DFT results

InTlH6 in Fm-3m by HSE06 -> computed band gap 0.00 eV
MgO₄Sn₃ in No. 107, shear strain of +2.4% between the [110] and [001] directions by r2SCAN+D3(BJ) -> electron band mass 0.46 m₀
AsBi₃Sb₂Y₆ in No. 5, +1.5% [100] uniaxial strain by r2SCAN -> N(E) within ~0.4 eV of E_F 0.127 states/eV per atom, strain-induced change in total energy 1.695 meV/atom, uniaxial stress σ (positive in tension) 1.260 GPa
antiperovskite La3InN in Pm-3m by PBEsol -> computed band gap 0.00 eV
C₁₆H₂₄Cl₄CuN₂ in No. 5 by HSE06+D3 -> total magnetic moment per atom 0.02 μ_B/atom
Cs₂F₆NaZn in No. 225 by PET-OMAD-S (machine-learned potential) -> V/N 16.2 A^3/atom
awaruite (FeNi₃) by LDA -> N(E) within ~0.2 eV of E_F 0.777 states/eV per atom, spin polarization near the Fermi level -59.00 %, largest on-site spin moment 2.693 μ_B; vs experimental value: ordered moment = 2.97 μB (for Fe, neutron diffraction)
Sr2ZrIrO6 in C2/m by r2SCAN -> V/N 13.1 A^3/atom